1. Cu2ZnGeTeS3 in Cm: r2SCAN computed E_g 0.42 eV
2. Sc2Ti2N3 in C2/m, (31-1) surface: the study of a molecule's splitting in DFT (r2SCAN, on a path from the gas that only a learned potential relaxed) (remark: on (31−1)) r2SCAN activation energy for H2O dissociation from the gas phase 0.00 eV
3. SrTb2Se4 in Pnma: HSE06 calculated density 6.10 g cm⁻³, formation energy ΔE_cp relative to the most competing phases -18 meV atom⁻¹ [lab value: density 6.14 g/cm³ (CaFe2O4 type, X-ray density)]
4. Tb5Sb4Te in Immm: r2SCAN ΔE_f -1.48 eV per atom
5. La2PdGa12 in P4/nbm: r2SCAN ΔE_f -0.50 eV per atom
6. gamma-FeO(OH) in Cmc21: r2SCAN+U+rVV10 volume per atom 9.2 Å³ per atom [lab value: volume 9.32 Å³/atom (diffraction)]
7. NaInSe2 in R-3m: r2SCAN net spin moment 0.00 μB per atom
8. coesite (SiO2) in C2/c, Zn interstitial: the study of a defect (r2SCAN, against HSE06's band edges) defect formation energy at mid-gap under the most favorable growth conditions 3.54 eV, energy to form the interstitial from its elemental reservoir at a mid-gap Fermi level 3.54 eV